{"compound": "orthorhombic GeS", "method": "PBE+D2", "theoretical maximum gap around the Fermi energy [eV]": 1.079, "theoretical occupied-unoccupied gap [eV]": 1.079, "measured": "band gap 1.6 eV"}
{"compound": "InGaSe2", "space_group": "P63mc", "system": "sheet, 4 layers", "method": "HSE06@PBE", "theoretical energy band gap [eV]": 1.2}
{"compound": "Co2AgCu", "space_group": "P4mm", "system": "(110)-oriented surface, 5.7 Å thick", "method": "PBE", "γ_surf [J/m2]": 1.5}
{"compound": "bismuthinite (Bi2S3)", "space_group": "Pnma", "method": "PBE+D3(BJ)", "effective mass of electrons [m0]": 0.43, "measured": "electron mass 0.76 m_e (polycrystal, 3.4e+19 carriers per cm³, 295 K)"}